Calculated properties

Compound & Space group & Theory & Result & experimental value \\
\hline
FeF$_3$ & #155 & r²SCAN & volume per atom 13.4 Å^3/atom & FeF3 (R-3c): volume = 12.98 Å³/atom (diffraction) \\
Ti2ReB2 & P4/mbm & r²SCAN & bulk modulus B$_0$ 263 GPa & - \\
IrIn$_7$SiO$_8$ & #216 & GGA-PBE & theoretical smallest direct gap 0.58 eV & - \\
CuTlTe & #62 & r2SCAN+rVV10 & modulus of rigidity (G) 21 GPa; E 56 GPa & - \\
Mn2OsSi & F-43m & r²SCAN & volume per atom 12.2 Å^3/atom & - \\
KClO$_4$ & #180 & GGA-PBE & ρ$_{calc}$ 1.81 g/cc; E$_{hull}$ (compound itself excluded from the hull) 39 meV per atom; cohesive energy 3.09 eV/atom & KClO4 (Pnma): density = 2520 kg/m³ (298 K) \\
Be$_2$B$_2$O$_5$ & #33 & DD-r2SCANH & bandgap difference (lowest direct − fundamental, DD-r2SCANH) 0.46 eV & - \\
Ca$_2$SrGe$_2$O$_7$ & #139 & r²SCAN & bulk modulus B$_0$ 168 GPa & - \\
KCsS & #186 & GGA-PBE & formation energy per atom -1.00 eV/atom & - \\
Sr(H$_2$PO$_4$)$_2$·H$_2$O & #2 & r2SCAN+rVV10 & formation energy per atom -1.94 eV/atom & Sr(H2PO4)2(H2O) (phase not stated): formation enthalpy = -819.4 kcal/mol (298 K) \\
TaWB8 & P-6m2 & r²SCAN & formation energy per atom -0.24 eV/atom & - \\
AlBe$_2$Cl$_3$F$_4$ & #69 & HSE & theoretical smallest direct gap 7.60 eV & - \\
NaBrF$_4$ & #140 & GGA-PBE & ρ$_{calc}$ 3.21 g/cc; E$_{hull}$ (compound itself excluded from the hull) -73 meV per atom; cohesive energy 2.78 eV/atom & - \\
OsFePb$_2$O$_6$ & #107 & GGA-PBE & formation energy per atom -1.08 eV/atom & - \\
SrBa$_3$O$_4$ & #139 & r²SCAN & theoretical energy gap 2.55 eV & - \\
FeCuRb$_2$Cl$_6$ & #225 & r2SCAN+rVV10 & ρ$_{calc}$ 3.58 g/cc; E$_{hull}$ (compound itself excluded from the hull) -18 meV per atom; cohesive energy 3.44 eV/atom & - \\